Calculated properties

Te-I by LDA (remark: doubtful) → shear modulus (Hill average) 25.73 GPa, Young's modulus (Hill average) 63.95 GPa, elastic constant C11 61.25 GPa, elastic constant C12 15.54 GPa, elastic constant C13 37.92 GPa, elastic constant C33 95.20 GPa [observed: shear modulus 16 GPa (trigonal), Young's modulus 40 GPa (hexagonal), C11 34.4 GPa (trigonal, single crystal, 298 K), C12 9 GPa (single crystal, 293 K, ultrasonic), C13 26 GPa, C33 71.7 GPa (single crystal)]
BP in Fmm2, on the lattice of BAs by rev-vdW-DF2 → shear modulus (Hill average) 40.30 GPa, Young's modulus (Hill average) 87.93 GPa, Poisson's ratio (Hill average) 0.091 [observed: unstrained BP (F-43m): shear modulus 136 GPa, Young's modulus 324 GPa, Poisson's ratio 0.19]
Mo<sub>3</sub>W<sub>4</sub> in C2/m by EAM (force field) → shear modulus (Hill average) 142.1 GPa, Young's modulus (Hill average) 366.8 GPa
Al<sub>7</sub>As<sub>3</sub>PSb<sub>3</sub> in P1 by PET-OMat-S+D3(BJ) (machine-learned potential) → shear modulus (Hill average) 35.66 GPa, Young's modulus (Hill average) 90.69 GPa, Poisson's ratio (Hill average) 0.272, Vickers hardness (empirical estimate) 5.384 GPa, longitudinal speed of sound in a polycrystal 5.424 km/s, transverse speed of sound in a polycrystal 3.037 km/s